{"formula": "Ga2TeSe", "sg": "P3m1, trigonal", "xc": "DFT (r2SCAN)", "hole effective mass (harmonic mean over directions) [m₀]": 0.285}
{"formula": "Sn2PbSrO6", "sg": "I-42m, tetragonal", "xc": "DFT (PBE)", "hole effective mass (harmonic mean over directions) [m₀]": 1.292}
{"formula": "half-Heusler titanium cobalt antimonide", "case": "biaxial ε∥ = -1.2%, (111) plane", "xc": "DFT (PBE)", "static relative permittivity": 31.1}
{"formula": "Al3YN4", "sg": "P3m1, trigonal", "xc": "PET-OMat-S+D3(BJ) (machine-learned potential)", "ΔEf [eV per atom]": -1.40}
{"formula": "InAuCu2", "sg": "F-43m, cubic", "xc": "PBEsol+D3(BJ)", "D(E) averaged from about 0.2 eV below to about 0.2 eV above EF [states/eV per atom]": 0.257, "Fermi-surface average of vF [10⁵ m/s]": 13.01}
{"formula": "SnZnBeGeP4", "sg": "I-4, tetragonal", "case": "+1.5% shear deformation between [001] and [110]", "xc": "SevenNet-0+D3(BJ) (machine-learned potential)", "total energy per atom referenced to zero strain [meV atom⁻¹]": 0.455, "shearing stress (τ) [GPa]": 0.508}
{"formula": "TaHf2ScO8", "sg": "I-4, tetragonal", "xc": "DFT (PBE)", "atomic volume [Å³ per atom]": 11.2}
{"formula": "HfGeO4", "sg": "P-4m2", "xc": "SevenNet-0 (machine-learned potential)", "atomic volume [Å³ per atom]": 10.9, "measured": "HfGeO4 (I41/a): volume = 10.34 Å³/atom (diffraction)"}
{"formula": "NiPd2PtSi4", "sg": "Pm, monoclinic", "case": "biaxial ε∥ = +2.4%, (100) plane", "xc": "TPSS", "D(E) averaged from about 0.2 eV below to about 0.2 eV above EF [states/eV per atom]": 0.320}
{"formula": "GaIn3Se4", "case": "2D slab", "xc": "GLLB-SC", "theoretical Eg^dir [eV]": 2.917}
{"formula": "Cu2H", "sg": "C2/m, monoclinic", "xc": "DFT (PBE)", "atomic volume [Å³ per atom]": 8.9}
{"formula": "W3O5Se4", "sg": "Amm2, orthorhombic", "case": "under 2 GPa pressure", "xc": "DFT (LDA)", "remark": "doubtful: the cell isn't fully relaxed", "atomic volume [Å³ per atom]": 20.0}
{"formula": "VTiO4", "case": "2D slab, +1.6% in-plane biaxial strain", "xc": "LDA (VWN)", "magnetic moment [μ_B/atom]": 0.17}
{"formula": "Ti2ZrPb3O9", "sg": "P4mm, tetragonal", "case": "(001) in-plane biaxial strain of +3%, no out-of-plane cell relaxation", "xc": "DFT (PBEsol)", "electron band mass [m₀]": 0.90}
{"formula": "InCaRbP2", "sg": "P-4m2, tetragonal", "xc": "DFT (PBE)", "atomic volume [Å³ per atom]": 35.4}
{"formula": "MoWNbSi6", "sg": "Fmm2, orthorhombic", "case": "biaxial ε∥ = -0.8%, (001) plane", "xc": "PET-MAD-S 1.6 (machine-learned potential)", "total energy per atom referenced to zero strain [meV atom⁻¹]": 2.645, "mean in-plane stress (negative in compression) [GPa]": -3.985}